{"formula": "Ga2AlAs3", "sg": "P3m1", "case": "+3% biaxial strain in the (0001) plane, other dimensions held", "xc": "GGA-PBEsol", "theoretical direct band gap [eV]": 0.152}
{"formula": "Al₂GaP₃", "sg": "Imm2", "case": "on the lattice of GaAl2As3", "xc": "GGA-PBE", "min. optical phonon freq. at Γ (imag. as negative) [cm⁻¹]": 118.8}
{"formula": "Bi₂Sb₄Te₉", "sg": "P3̄m1", "case": "-4.5% biaxial strain in the (0001) plane", "xc": "PBE+D3(BJ)", "remark": "doubtful: the gap is so narrow that the bands may be crossed or inverted", "theoretical direct band gap [eV]": 0.481}
{"formula": "MoSeTe", "sg": "P3m1", "xc": "rev-vdW-DF2", "cell volume per atom [Å3/atom]": 22.8}
{"formula": "ordered Mg₀.₅Zn₀.₅O", "sg": "P3m1", "case": "+2.4% uniaxial strain along [0001]", "xc": "rigid-ion Morse (force field)", "energy relative to the unstrained structure [meV atom⁻¹]": 1.738, "longitudinal stress in uniaxial tension (+) or compression (−) [GPa]": 2.127}
{"formula": "ScB₄N₅", "sg": "R3m", "xc": "WC", "electron effective mass [m_e]": 2.80}
{"formula": "AlGa₂In₃N₆", "sg": "Cm", "case": "+1% uniaxial strain along [001]", "xc": "GGA-PBE", "longest N–neighbour distance in the first coordination sphere [angstrom]": 2.248}
{"formula": "CuSn3O4", "sg": "P4mm", "case": "-0.8% biaxial strain in the (001) plane", "xc": "r2SCAN+D3(BJ)", "length of lattice vector a [angstrom]": 3.772, "c-axis length [angstrom]": 9.101, "density ρ [g cm⁻³]": 6.201, "average nearest-neighbor distance [angstrom]": 2.105, "minimum first-shell distance around Sn [angstrom]": 2.203, "longest Sn–neighbour distance in the first coordination sphere [angstrom]": 2.222}
{"formula": "V₂Hf₃N₅", "sg": "Immm", "xc": "SevenNet-l3i5 (machine-learned potential)", "E_f [eV/atom]": -1.46}
{"formula": "BiSb₇Te₁₂", "sg": "R3m", "case": "+2% biaxial strain in the (0001) plane", "xc": "HSE", "remark": "doubtful: the step to a band edge, which was taken from another method's bands, may not hold here", "theoretical band gap [eV]": 0.00}
{"formula": "CdIn₂", "sg": "I4/mmm", "case": "on the lattice of Hg2Cd", "xc": "GGA-PBEsol", "⟨d_NN⟩ (In site, 10-fold coordination) [angstrom]": 3.091}
{"formula": "NbTi₃C₄", "sg": "P4̄3m", "xc": "GFN1-xTB (tight binding)", "Voigt–Reuss–Hill shear modulus [GPa]": 30.79, "Young's modulus (Voigt–Reuss–Hill average) [GPa]": 87.42, "elastic constant C11 [GPa]": 228.8, "elastic constant C12 [GPa]": 157.5, "elastic constant C44 [GPa]": 27.91, "experiment": "Ti0.75Nb0.25C (alloy, Fm-3m): Young's modulus 497 GPa (nanoindentation)"}
{"formula": "PbTlI₂Br", "sg": "P4/mmm", "xc": "AM05", "remark": "doubtful: it includes the strain energy of another functional's geometry", "E_f [eV/atom]": -0.65}
{"formula": "Nb₂MgPbSr₂O₉", "sg": "P3̄m1", "case": "at 5 GPa", "xc": "GGA-PBE", "theoretical band gap [eV]": 2.98}
{"formula": "quartz (SiO₂)", "sg": "P3₂21", "case": "at 3 GPa", "xc": "LDA", "remark": "doubtful", "harmonic mean of the directional hole effective masses [m_e]": 3.236}
{"formula": "GaCr₃O", "sg": "Pm3̄m", "case": "on the lattice of Cr3GaN", "xc": "GGA-PBEsol", "magnetic moment [μB per atom]": 0.00}